Computed values

Formula	Symmetry	Theory	Result	lab value
orthorhombic Ce₂AcNpO₈	Pmmm	r²SCAN	calculated direct gap Eg^dir 0.88 eV; bandgap calculated with spin–orbit coupling (SOC) 0.71 eV	-
(NO2)PF6	Cmmm	HSE	calculated direct gap Eg^dir 5.63 eV; bandgap calculated with spin–orbit coupling (SOC) 5.57 eV	-
rhombohedral FrBiS₂	R3̄m	HSE	calculated direct gap Eg^dir 2.24 eV; bandgap calculated with spin–orbit coupling (SOC) 1.32 eV; calculated SOC-corrected minimum direct gap 1.67 eV	-
inverse spinel Co₂TiO₄	Imma	GW (G0W0 from r2SCAN)	calculated direct gap Eg^dir 1.76 eV; bandgap calculated with spin–orbit coupling (SOC) 1.47 eV; separation of the spin-resolved valence band edges Ev↑ and Ev↓ 0.05 eV; energy separation between the spin-up and spin-down conduction band minima 0.14 eV; renormalisation factor Z at the valence-band maximum 0.63; quasiparticle residue at the bottom of the conduction band 0.68	-
rhombohedral Ba₆SrZr(BO₃)₆	R3̄	HSE	calculated direct gap Eg^dir 5.93 eV; bandgap calculated with spin–orbit coupling (SOC) 5.87 eV	-
monoclinic Cd₂PdCl₈	C2/m	HSE	calculated direct gap Eg^dir 2.31 eV; bandgap calculated with spin–orbit coupling (SOC) 2.24 eV	-
monoclinic CeZrSe₄	C2/m	HSE	calculated direct gap Eg^dir 1.74 eV; bandgap calculated with spin–orbit coupling (SOC) 1.46 eV	-
triclinic C₁₀H₁₀ClN₃O₂S	P1̄	HSE	calculated direct gap Eg^dir 2.70 eV; bandgap calculated with spin–orbit coupling (SOC) 2.70 eV	-
monoclinic C₁₁H₁₁BrN₂O₂	P2₁	HSE	calculated direct gap Eg^dir 5.04 eV; bandgap calculated with spin–orbit coupling (SOC) 5.00 eV	-
trigonal EuRe₂O₈	P3̄m1	HSE	calculated direct gap Eg^dir 1.08 eV	-
orthorhombic RbIO₃	Pmn2₁	HSE	calculated direct gap Eg^dir 3.85 eV; bandgap calculated with spin–orbit coupling (SOC) 3.76 eV; calculated SOC-corrected minimum direct gap 3.76 eV	RbIO3 (R3m): band gap 4.0 eV (powder), optical gap 4.0 eV (at an unstated temperature)
K2NbBr6	P21/c	HSE	calculated direct gap Eg^dir 1.45 eV	-
monoclinic Na₂TaCl₆	P2₁/c	r2SCAN+rVV10	calculated direct gap Eg^dir 0.45 eV; bandgap calculated with spin–orbit coupling (SOC) 0.41 eV	-
Rb2TcI4Br2	I4/mmm	HSE	calculated direct gap Eg^dir 1.86 eV	-
orthorhombic MnThTe₃	Cmcm	HSE	calculated direct gap Eg^dir 1.05 eV	-
monoclinic K₂NaCo₂F₇	C2	HSE	calculated direct gap Eg^dir 5.10 eV	-
NbN	I41md	HSE	calculated direct gap Eg^dir 1.20 eV; bandgap calculated with spin–orbit coupling (SOC) 0.81 eV	NbN (δ, cubic, Fm-3m): band gap 0 eV (a metal, no gap)
RbAgO	I4/mmm	HSE	calculated direct gap Eg^dir 2.85 eV; bandgap calculated with spin–orbit coupling (SOC) 2.85 eV	-
C14H18N3OP	Cmc21	HSE	calculated direct gap Eg^dir 4.37 eV; bandgap calculated with spin–orbit coupling (SOC) 4.29 eV	-
rhombohedral Pu₄ZrO₁₀	R3̄m	HSE	calculated direct gap Eg^dir 3.04 eV	-
orthorhombic Cu₂GeSe₂S	Cmc2₁	HSE	calculated direct gap Eg^dir 0.97 eV; bandgap calculated with spin–orbit coupling (SOC) 0.94 eV; calculated SOC-corrected minimum direct gap 0.94 eV	-
rhombohedral NaGa₃Te₅	R32	HSE	calculated direct gap Eg^dir 1.89 eV; bandgap calculated with spin–orbit coupling (SOC) 1.60 eV; calculated SOC-corrected minimum direct gap 1.65 eV	-
rhombohedral Ca₃PuO₆	R3̄	HSE	calculated direct gap Eg^dir 2.85 eV	-
SrZr4(AsO4)6	R-3	HSE	calculated direct gap Eg^dir 6.42 eV; bandgap calculated with spin–orbit coupling (SOC) 6.41 eV	-